Computed values

When Be3MoN4 (space group P-43m) is calculated with HSE06, the V/N is 8.8 Å^3/atom.
When KSrHg2Sb2 (space group P-3m1) is calculated with r2SCAN, the V/N is 32.8 Å^3/atom.
We ran r2SCAN+rVV10 on Li5Ir4F (space group P2/m) and found that its V/N is 12.4 Å^3/atom.
We ran r2SCAN on Mn2SnS4 (space group Cmmm) and found that its V/N is 20.1 Å^3/atom.
We ran r2SCAN on NaV2Co2Sb3 (space group P3m1) and found that its V/N is 19.6 Å^3/atom.
We ran r2SCAN on ZnZr6S4 (space group Cmcm) and found that its V/N is 18.8 Å^3/atom.
When Zr3S4 (space group Cmmm) is calculated with r2SCAN, the V/N is 19.7 Å^3/atom.
We ran r2SCAN on LiPt2In2Sn (space group P6_3/mmc) and found that its V/N is 18.7 Å^3/atom.
We ran r2SCAN+rVV10 on Pt4Ge3Sb2Te3 (space group R3) and found that its V/N is 21.1 Å^3/atom.
We ran r2SCAN on CoPTe (space group P213) and found that its V/N is 16.6 Å^3/atom.
We ran r2SCAN+rVV10 on CsAlTe2 (space group I4/mcm) and found that its V/N is 36.5 Å^3/atom.
When Al2N3H3 (space group Cmc2_1) is calculated with r2SCAN, the V/N is 8.8 Å^3/atom.
We ran r2SCAN on Cu3Se4 (space group Amm2) and found that its V/N is 20.6 Å^3/atom.
When Cd2AsI (space group I-42d) is calculated with PBEsol, the V/N is 32.9 Å^3/atom.
We ran r2SCAN on AgCuSb2S4 (space group P2_1/m) and found that its V/N is 22.4 Å^3/atom.
When BaCdSnP2 (space group R-3m) is calculated with r2SCANh, the V/N is 26.8 Å^3/atom.
When ZnGa2ON2 (space group P3m1) is calculated with HSE06, the V/N is 11.6 Å^3/atom.
When RbScTi2O6 (space group P21/m) is calculated with PBE0, the V/N is 15.2 Å^3/atom.
We ran r2SCAN+rVV10 on orthorhombic InS (space group Pnnm) and found that its V/N is 23.8 Å^3/atom. Experimentally, it has a volume of 23.29 Å³/atom (diffraction).
We ran PBEsol on LiGaTi2O6 (space group Cm) and found that its V/N is 10.7 Å^3/atom.
When LiNi3O4 (space group Pm-3m) is calculated with r2SCAN, the V/N is 8.5 Å^3/atom.
When Bi2GeSe4 (space group R-3m) is calculated with r2SCAN+D4, the V/N is 27.4 Å^3/atom.
We ran HSE06 on Zn3Ga3N5 (space group P2/m) and found that its V/N is 11.6 Å^3/atom.
When Hf4Ta2C5 (space group R-3m) is calculated with r2SCAN+D4, the V/N is 12.8 Å^3/atom.
When Cs2Cl (space group I4/mmm) is calculated with vdW-DF3-opt2, the V/N is 52.5 Å^3/atom.
We ran r2SCAN+rVV10 on Cs2RbVTe4 (space group Pnma) and found that its V/N is 43.0 Å^3/atom.
We ran r2SCAN on HfTi2GeO8 (space group C2) and found that its V/N is 10.2 Å^3/atom.
We ran vdW-DF3-opt2 on PdRe2O8 (space group C2) and found that its V/N is 15.6 Å^3/atom.
When chalcopyrite LiAlTe2 is calculated with HSE06+D3, the V/N is 28.0 Å^3/atom.
When HoLuF6 (space group Fm-3m) is calculated with r2SCAN0, the V/N is 19.6 Å^3/atom.
We ran r2SCAN on LiC6 (space group R-3m) and found that its V/N is 8.4 Å^3/atom.
We ran r2SCAN+U on delafossite CuFeO2 (space group R-3m) and found that its V/N is 11.5 Å^3/atom. Measurements on it find a volume of 11.41 Å³/atom (diffraction).